Calculated properties

DFT-PBE run on PdPt3SiGe3 [Pm, #6] finished: volume = 16.6 Å³ per atom
DFT-PBEsol run on Au4BN2Cl [P4/mmm, #123] finished: volume = 15.4 Å³ per atom
SevenNet-0 (machine-learned potential) run on Li2SbNbO6 [Amm2] finished: volume = 15.0 Å³ per atom
DFT-r2SCAN run on In3Cu5O4 [Cm, #8], under 2.5 GPa finished: volume = 15.3 Å³ per atom
MACE-MPA-0 (machine-learned potential) run on Ti4CN3 [C2/m, #12], +1% isotropic strain within the (010) plane finished: volume = 9.8 Å³ per atom
DFT-r2SCAN run on AlInGa6Sb6As2 [Imm2, #44], [010] axis strained uniaxially by -1.6% finished: volume = 28.0 Å³ per atom
PET-OMat-S (machine-learned potential) run on CuPt-type GaAs0.5Sb0.5, +2.4% isotropic strain within the (11-20) plane finished: volume = 27.9 Å³ per atom
DFT-PBE run on 10H-ZnS, +3% isotropic strain within the (10-10) plane finished: volume = 21.0 Å³ per atom [measured: unstrained ZnS (10-layer polytype, P63mc): volume = 19.76 Å³/atom (diffraction)]